| formula | space group | system | functional | remark | V/N [Å³ per atom] | experiment |
|---|---|---|---|---|---|---|
| HfCr3N2 | P4mm, No. 99 | - | GGA-PBEsol | doubtful | 10.8 | - |
| IrAlO4 | Cmmm, No. 65 | - | MACE-MPA-0 (machine-learned potential) | - | 10.2 | - |
| Sr2UCdO6 | Fm-3m, No. 225 | - | r²SCAN | - | 15.5 | - |
| Ti7Ni6 | R-3m, No. 166 | under biaxial strain of +0.75% in the (0001) plane | r²SCAN | - | 13.6 | - |
| Ti2W2CoPt3Si8 | C2/m, No. 12 | pressure: 8 GPa | SevenNet-0 (machine-learned potential) | doubtful: it relaxed to a cell whose proportions differ from the given one's by over 8% | 13.9 | - |
| CaLa3Pt2Si2 | Cm, No. 8 | - | PET-MAD-S 1.6 (machine-learned potential) | - | 25.3 | - |
| Te3As4 | R-3m, No. 166 | +1.5% strain applied along the [0001] axis | r²SCAN+D3(BJ) | - | 26.0 | - |
| Al6NP4As | P3m1 | - | r²SCAN | - | 19.1 | - |
| NbPd6Cu | Amm2, No. 38 | - | r²SCAN | - | 14.8 | - |
| TaMn2S6 | C2/m | spins ferromagnetic | rev-vdW-DF2 | - | 17.9 | - |
| AgAu5Sn4Sb4 | P-1 | at 4 GPa | PET-OMAD-S (machine-learned potential) | - | 22.7 | - |
| ZnTiPt6 | P4/mmm | - | PET-MAD-S 1.6 (machine-learned potential) | - | 14.9 | - |
| TiNb4C4 | I4/m, No. 87 | +1% strain applied along the [110] axis | PET-MAD-S 1.6 (machine-learned potential) | - | 12.3 | - |
| AgAuCu4 | C2/m, No. 12 | -0.5% strain applied along the [010] axis | PET-MAD-S 1.6 (machine-learned potential) | - | 13.6 | - |
| ZrGe | Pnma | at 8 GPa | DFT-LDA | - | 17.2 | - |
| Lu3AlO6 | Cmc2_1, No. 36 | under biaxial strain of +3.6% in the (100) plane | HSE | - | 13.2 | - |
| Cd2InVAs4 | I-4, No. 82 | under biaxial strain of +1.5% in the (001) plane | r²SCAN | - | 26.5 | - |
| Co3Pd5 | P4/mmm, No. 123 | under biaxial strain of -3% in the (001) plane | GGA-PBEsol | - | 12.8 | - |
| C6N6Se3 | P2_1/m, No. 11 | - | rVV10 | - | 16.1 | C6N6Se3 (Pbca): volume = 20.38 Å³/atom (diffraction) |
| TaNbCN | P2_1/m, No. 11 | - | SevenNet-l3i5 (machine-learned potential) | - | 11.2 | - |
| Cd4S2SeTe | P3m1, No. 156 | -1% strain applied along the [0001] axis | AM05 | - | 28.1 | - |
| Zr2InN | P6_3/mmc, No. 194 | - | r²SCAN | - | 17.5 | - |
| stannane | C2/c, No. 15 | - | PET-MAD-S 1.6+D3(BJ) (machine-learned potential) | doubtful: it relaxed to a cell whose proportions differ from the given one's by over 8% | 15.3 | - |
| zinc sulfide | P4_2/mnm, No. 136 | - | r²SCAN | - | 20.5 | ZnS (10-layer polytype, P63mc): volume = 19.76 Å³/atom (diffraction) |
| AuSnSb | P2_13, No. 198 | - | PET-MAD-S 1.6 (machine-learned potential) | - | 24.9 | - |
| MoTa2Nb4 | C2/m, No. 12 | - | GGA-PBEsol | - | 17.2 | - |
| ZnIn2SnAs4 | I-42m, No. 121 | - | DFT-LDA | - | 25.7 | - |
| Cu5Sn | Cmmm | - | MACE-MPA-0 (machine-learned potential) | - | 13.6 | - |
| Fe4CuAl5 | P4/mmm, No. 123 | - | EAM (force field) | - | 13.6 | - |
| MgPbSSe | P-6m2, No. 187 | under biaxial strain of +0.8% in the (0001) plane | DFT-LDA | - | 22.5 | - |
| ZrCrAs | Pnma, No. 62 | - | r²SCAN | - | 16.8 | - |
| diniobium carbide | P-3m1, No. 164 | - | HSE | - | 13.9 | - |